{"formula": "AlB2-type TiB2", "sg": "P6/mmm, No. 191", "xc": "PET-OMat-S (machine-learned potential)", "E_f [eV atom⁻¹]": -1.04, "experiment": "formation enthalpy = -323.9 kJ/mol"}
{"formula": "GaBP2", "sg": "R3m, No. 160", "xc": "PBEsol", "E_f [eV atom⁻¹]": -0.16}
{"formula": "delta-Pd2Al3", "xc": "PBE", "E_f [eV atom⁻¹]": -0.77}
{"formula": "Hf2TiCN2", "sg": "P3m1, No. 156", "xc": "LDA", "remark": "doubtful: it includes the strain energy of another functional's geometry", "E_f [eV atom⁻¹]": -1.76}
{"formula": "Sc2Si", "sg": "P6_3/mmc, No. 194", "xc": "r2SCAN", "E_f [eV atom⁻¹]": -0.61}
{"formula": "WTaC2", "sg": "Imm2", "xc": "SevenNet-0 (machine-learned potential)", "E_f [eV atom⁻¹]": -0.18}
{"formula": "HgZnSSe", "sg": "R3m, No. 160", "xc": "PBEsol", "E_f [eV atom⁻¹]": -0.41}
{"formula": "TiAgNiAl", "sg": "P4mm, No. 99", "xc": "PBEsol", "E_f [eV atom⁻¹]": -0.31}
{"formula": "ZrPd2", "sg": "I4/mmm", "xc": "rSCAN", "remark": "doubtful: it includes the strain energy of another functional's geometry", "E_f [eV atom⁻¹]": -0.80}
{"formula": "KO3Cl phase II", "xc": "PBEsol", "E_f [eV atom⁻¹]": -0.84, "experiment": "KO3Cl (P21/m): formation enthalpy = -95.1 kcal/mol (single crystal, 298 K)"}
{"formula": "AlB2-type YB2", "sg": "P6/mmm", "xc": "r2SCAN", "E_f [eV atom⁻¹]": -0.64}
{"formula": "NaNGeO", "sg": "R3m, No. 160", "xc": "r2SCAN", "remark": "doubtful", "E_f [eV atom⁻¹]": -0.28}
{"formula": "Ta2AsP", "sg": "Pc, No. 7", "xc": "PET-OMAD-S (machine-learned potential)", "E_f [eV atom⁻¹]": -0.80}
{"formula": "Ru2Ge3", "sg": "I4/mmm, No. 139", "xc": "PBE", "E_f [eV atom⁻¹]": -0.04}
{"formula": "LiGa2", "sg": "Fm-3m, No. 225", "xc": "r2SCAN", "E_f [eV atom⁻¹]": 0.01}
{"formula": "MgGeN2", "sg": "P3m1, No. 156", "xc": "PBEsol", "E_f [eV atom⁻¹]": -0.49}
{"formula": "CaZnSbF", "sg": "P4/nmm", "xc": "LDA", "E_f [eV atom⁻¹]": -1.82}
{"formula": "Al3In", "sg": "Pm-3m, No. 221", "xc": "PBEsol", "E_f [eV atom⁻¹]": 0.13}
{"formula": "WHfSi", "sg": "I4mm", "xc": "AM05", "E_f [eV atom⁻¹]": -0.29}
{"formula": "YScGaN3", "sg": "P3m1", "xc": "PBEsol", "E_f [eV atom⁻¹]": -1.30}
{"formula": "KSnP", "sg": "P6_3mc, No. 186", "xc": "PBEsol", "E_f [eV atom⁻¹]": -0.37}
{"formula": "ZrTiC", "sg": "R3m, No. 160", "xc": "PBE", "E_f [eV atom⁻¹]": -0.66}
{"formula": "MoAg", "sg": "Pmma", "xc": "PBE", "E_f [eV atom⁻¹]": 0.50}
{"formula": "Sn2Si", "sg": "I4_1/amd, No. 141", "xc": "PBEsol", "E_f [eV atom⁻¹]": 0.15}
{"formula": "AuInBi", "sg": "P4/nmm, No. 129", "xc": "r2SCAN", "E_f [eV atom⁻¹]": -0.12}
{"formula": "CsCl-type RuGa", "xc": "LDA", "E_f [eV atom⁻¹]": -0.30, "experiment": "formation enthalpy = -0.3669 eV/atom (powder, high-temperature direct synthesis calorimetry)"}
{"formula": "Sc2GaAlN4", "sg": "R3m", "xc": "PW91", "remark": "doubtful: it includes the strain energy of another functional's geometry", "E_f [eV atom⁻¹]": -1.45}
{"formula": "Pd2Cd3", "sg": "P-3m1", "xc": "LDA", "E_f [eV atom⁻¹]": -0.29}
{"formula": "Li3In2", "sg": "R-3m", "xc": "PBE", "remark": "doubtful: it includes the strain energy of another functional's geometry", "E_f [eV atom⁻¹]": -0.31, "experiment": "formation enthalpy = -130.5 kJ/mol (298 K, solution calorimetry in liquid tin)"}
{"formula": "Mo2SbP", "sg": "P-6m2, No. 187", "xc": "PBE", "E_f [eV atom⁻¹]": -0.18}
{"formula": "TiVCN", "sg": "P3m1", "xc": "PBEsol", "E_f [eV atom⁻¹]": -1.05}
{"formula": "NiCuAl3", "sg": "P3m1", "xc": "SevenNet-0 (machine-learned potential)", "E_f [eV atom⁻¹]": -0.43}